r²SCAN+D3(BJ) run on Bi2Se (space group No. 164), +0.5% biaxial strain in the (0001) plane finished: cell parameter a = 4.221 Å, c lattice constant = 24.13 Å, ρ_calc = 8.866 g/cm^3, mean nearest-neighbour distance = 3.004 Å, minimum first-shell distance around Bi = 2.939 Å, maximum first-shell bond length around bismuth = 3.426 Å
MACE-MPA-0 (machine-learned potential) run on HT-LiCoO2 finished: cell volume per atom = 8.5 Å³ per atom; vs experiment: volume 8.06 Å³/atom (diffraction)
mBJ run on Ta2O5 (space group No. 139) finished: computed band-gap energy = 3.22 eV; vs experiment: Ta2O5 (Amm2): band gap 4.0 eV (powder, diffuse reflectance)
PBEsol run on Pb2ZrHfSe6 (space group No. 8) finished: formation energy = -0.80 eV/atom
PBEsol run on GaB2N2P (space group No. 156) finished: cell volume per atom = 9.7 Å³ per atom
PBE run on Ta2InC (space group P63/mmc) finished: formation energy = -0.41 eV/atom
PBE run on TiN finished: C44 = 162.8 GPa; vs experiment: C44 163 GPa (cubic)
HSE06@PBE run on AlGaO3 (space group No. 148), +3% biaxial strain in the (0001) plane, other dimensions held finished: computed Eg (direct) = 5.061 eV; vs experiment: AlGaO3 (alloy, R-3c): band gap 6.45 eV (film, XPS energy-loss onset)
PET-OMAD-S (machine-learned potential) run on Ba3ZrTi2O9 (space group No. 99), +2.25% biaxial strain in the (001) plane, other dimensions held finished: strain energy = 15.21 meV/atom, mean in-plane stress σ∥ (positive = tensile) = 7.682 GPa
MACE-MPA-0+D3(BJ) (machine-learned potential) run on Zr2TiSiO8 (space group No. 82) finished: C11 = 321.8 GPa, C12 = 203.5 GPa, C13 = 131.8 GPa, C33 = 290.5 GPa, C44 = 26.15 GPa
GFN1-xTB (tight binding) run on ScGa3N4 (space group Pm-3m), +1% biaxial strain in the (110) plane finished: strain energy = 1.494 meV/atom, mean in-plane stress σ∥ (positive = tensile) = 2.396 GPa
r2SCAN run on TaWGe2Si2 (space group No. 5) finished: mean Ta-site bond distance (CN = 14) = 2.903 Å
HSE03 run on Cu2InGaO4 (space group No. 164), +1.6% biaxial strain in the (10-10) plane finished: computed Eg (direct) = 2.362 eV
r2SCAN run on Ag3YBr6 (space group Fm-3m) finished: effective mass of electrons = 0.37 m_0
SevenNet-l3i5 (machine-learned potential) run on In2GaPAs2 (space group Cm), +1% biaxial strain in the (001) plane finished: lowest Γ-point phonon frequency excluding acoustic modes (imaginary reported as negative) = 67.49 cm^-1
PBEsol run on FeCoPt2 (space group No. 65), +4.5% shear strain between [001] and [010] finished: magnetization M = 1.39 Bohr magnetons per atom